[HSE06] HgRh2Nb (I4/mmm, no. 139), -2% biaxial strain in the (001) plane: electronic density of states near the Fermi level (within about 0.2 eV) = 0.335 states/eV per atom, mean Fermi velocity ⟨vF⟩ = 7.247 10⁵ m/s, total energy per atom referenced to zero strain = 9.629 meV per atom, mean biaxial stress (tension positive) = -5.205 GPa
[PBEsol] InNiMg (I4mm, no. 107), on the lattice of MgPtIn: electronic density of states near the Fermi level (within about 0.2 eV) = 0.445 states/eV per atom, mean Fermi velocity ⟨vF⟩ = 6.318 10⁵ m/s, directionally averaged bare plasma frequency = 5.413 eV, basal-plane Drude plasma energy ħω_p = 5.527 eV, ωp ∥ c = 5.176 eV, direction-averaged ρλ = 11.58 10⁻¹⁶ Ω m²
[PBEsol] Li3NaRb2Cs2S4 (Fmm2, no. 42): shear sound speed (polycrystalline) = 2.014 km/s, θD from elastic constants = 227.4 K
[HSEsol] Au2InSb (R-3m, no. 166), +1.6% uniaxial strain along [1-100]: computed band-gap energy = 0.00 eV
[MACE-MPA-0 (machine-learned potential)] ZnHgCdMgTe4 (Pm, no. 6): formation enthalpy = -0.51 eV per atom
[DD-RSH-CAM] NbSrNO2 (P4mm, no. 99), on the lattice of BaNbNO2: computed band-gap energy = 3.85 eV; vs observed: unstrained NbSrNO2 (perovskite, I4/mcm): band gap = 1.8 eV (powder, UV-vis diffuse reflectance spectroscopy)
[PBE0] Al4PAs3 (P-4m2, no. 115), +1% biaxial strain in the (001) plane: computed direct gap Eg,dir = 2.808 eV
[LDA+SOC] Al3P2As (P3m1, no. 156): hole effective mass (harmonic mean over directions) = 0.315 m₀